DFT results

D023 hafnium trialuminide in I4/mmm / BEEF-vdW / lattice parameter a: 3.996 Å / cell parameter along the c axis: 17.163 Å; vs measured: a = 3.99, c = 17.15 Å (X-ray diffraction)
Dy2S3 in Pnma, on the r2SCAN structure / r²SCANh (remark: 4f levels left out) / calculated minimum direct energy gap: 1.59 eV; vs measured: band gap = 1.77 eV (orthorhombic)